Computed values

rev-vdW-DF2 predicts that D022 Al₃Ta has a V/N of 15.8 A^3/atom. Measurements on it find a volume of 15.75 Å³/atom (293 K, diffraction).
revPBE+D3 predicts that Rb2In2(Te4O10)(TeO3)2 (P-1) has a V/N of 17.6 A^3/atom. When it is measured, the volume is 17.27 Å³/atom (298 K, diffraction).